Compound & Symmetry & Case & Theory & Remark & Result & expt. \\
\hline
Mg$_5$ZnO$_6$ & P31m & biaxial ε$_∥$ = +3%, (10$\bar{1}$0) plane & PET-MAD-S 1.6 (machine-learned potential) & - & atomic volume 12.2 Å3/atom & - \\
GaN & - & - & DFT-PBEsol & - & shear modulus (VRH average) 108.2 GPa; polycrystalline Young's modulus (Hill) 272.4 GPa; elastic stiffness constant C$_{11}$ 346.1 GPa; elastic stiffness constant C$_{12}$ 127.4 GPa; elastic stiffness constant C$_{13}$ 91.63 GPa & shear modulus = 118 GPa, Young's modulus = 305 GPa (hexagonal, Voigt average of measured single-crystal stiffnesses), C11 = 390 GPa (wurtzite), C12 = 145 GPa (single crystal, 300 K), C13 = 106 GPa (wurtzite) \\
CoPtSi$_2$ & P2$_1$ & - & DFT-PBEsol & - & atomic volume 12.5 Å3/atom & - \\
CoNiB & Ima2 & - & DFT-PBEsol & - & atomic volume 8.4 Å3/atom & - \\
TiSn2S6 & P-3m1 & +1.2% biaxial strain in the (0001) plane & PBE+D3(BJ) & - & perpendicular strain ε$_⊥$ along the (0001) normal -0.880 % & - \\
GaAl2N3 & Cm & +1.5% biaxial strain in the (010) plane & GLLB-SC & - & reciprocal of the direction-averaged inverse hole effective mass 0.702 mₑ & - \\
Zr$_3$Mo$_3$Bi$_2$ & R32 & -3% (0001) biaxial strain, out-of-plane dimension fixed & DFT-PBE & - & E(ε) − E(0) 39.17 meV per atom; mean in-plane normal stress in the tension-positive convention -11.20 GPa & - \\
Au & Fm-3m & - & SCAN & - & DOS within ~0.2 eV of E$_F$ 0.275 states/eV per atom; average band velocity magnitude at E$_F$ 13.93 10⁵ m/s & - \\
BaSrPb$_2$O$_6$ & P4/mmm & - & DFT-PBE & doubtful: it includes the strain energy of another functional's geometry & enthalpy of formation -1.62 eV atom⁻¹ & - \\
InGaMgO$_4$ & R3m & - & MACE-MPA-0 (machine-learned potential) & - & enthalpy of formation -2.15 eV atom⁻¹ & - \\
InGa$_3$Al$_2$P$_2$As$_4$ & P1 & ε_[100] = -1%, uniaxial & DFT-PBEsol & - & atomic volume 22.6 Å3/atom & - \\
Y$_2$Al$_5$BN$_8$ & P3m1 & P = 9 GPa & DFT-PBE & - & electron band mass 0.39 mₑ & - \\
WMo$_2$S$_6$ & Cm & - & DFT (LDA) & - & theoretical bandgap 0.73 eV & - \\
Ti$_3$Mo$_5$CN$_7$ & Cm & biaxial ε$_∥$ = +3.6%, (010) plane & revTPSS & - & DOS within ~0.4 eV of E$_F$ 0.381 states/eV per atom & - \\
monoclinic ordered GeS$_{0.25}$Se$_{0.25}$Te$_{0.5}$ & Pm & - & SCAN & doubtful: it includes the strain energy of another functional's geometry & enthalpy of formation -0.08 eV atom⁻¹ & - \\
MgO & P4$_2$/mnm & - & DFT-PBEsol & - & incompressibility 111 GPa & MgO (cubic, Fm-3m): bulk modulus = 160 GPa \\